Crystal & Symmetry & System & Theory & Result & observed \\
\hline
In2Te5(II) & C2/c & sheet, 3 layers & HSE12 & calculated minimum direct band gap 1.681 eV & - \\
tetragonal zirconium orthogermanate & I4_1/amd, tetragonal & - & AM05 & calculated minimum direct band gap 4.371 eV & - \\
rhombohedral CdAlAsSe & R3m, rhombohedral & (11-20)-oriented surface, 4.1 Å film & hybrid DFT (HSE06) & calculated minimum direct band gap 3.087 eV & - \\
monoclinic Cs5H4Br & C2/m, monoclinic & - & HSEsol & calculated minimum direct band gap 3.716 eV & - \\
monoclinic ordered PtSe1.5Te0.5 & C2/m, monoclinic & 2D form, 1 layer & DFT (r2SCAN) & calculated minimum direct band gap 1.103 eV & - \\
orthorhombic Ca3PbH2 & Cmcm, orthorhombic & (110)-oriented surface, 13.9 Å film & hybrid DFT (HSE06) & calculated minimum direct band gap 0.369 eV & - \\
rhombohedral ordered Rb0.8K0.2H & R-3m, rhombohedral & (11-20)-oriented surface, 6.2 Å film & hybrid DFT (HSE06) & calculated minimum direct band gap 3.118 eV & - \\
Ba2YTaO6 & I4/m & - & hybrid DFT (HSE06) & calculated minimum direct band gap 5.121 eV & Ba2YTaO6 (Fm-3m): band gap = 4.6 eV (powder, diffuse reflectance) \\
monoclinic Mo5S7SeTe2 & Cm, monoclinic & 2D form, 2 layers & HSE06+D3(BJ) & calculated minimum direct band gap 1.797 eV & - \\
monoclinic PdTeO3 & P2_1/m, monoclinic & - & HISS+SOC & calculated minimum direct band gap 3.426 eV; hole effective mass m_h* harmonically averaged over directions 1.498 m₀ & - \\
tetragonal Li2HgSiSe4 & I-42m, tetragonal & (100)-oriented surface, 8.6 Å film & EV93 & calculated minimum direct band gap 0.744 eV & - \\
cubic TiMnCoGe & F-43m, cubic & - & hybrid DFT (HSE06) & calculated minimum direct band gap 1.506 eV & - \\
K2HgTe2 & C2/m & - & HISS & calculated minimum direct band gap 2.714 eV; hole effective mass m_h* harmonically averaged over directions 1.006 m₀ & - \\
Hg3ZnS4 & Cm & (010) surface, 4.0 Å film & hybrid DFT (HSE06) & calculated minimum direct band gap 2.381 eV & - \\
monoclinic ordered W0.5Mo0.5S2 & Pc, monoclinic & - & HSEsol & calculated minimum direct band gap 2.138 eV; hole effective mass m_h* harmonically averaged over directions 0.686 m₀ & W0.5Mo0.5S2 (alloy, P63/mmc): smallest direct gap = 1.86 eV (300 K, A exciton transition energy, exciton binding not added) \\
orthorhombic lutetium sesquitelluride & Fddd, orthorhombic & (001)-oriented surface, 12.6 Å film & SOGGA & calculated minimum direct band gap 1.074 eV & - \\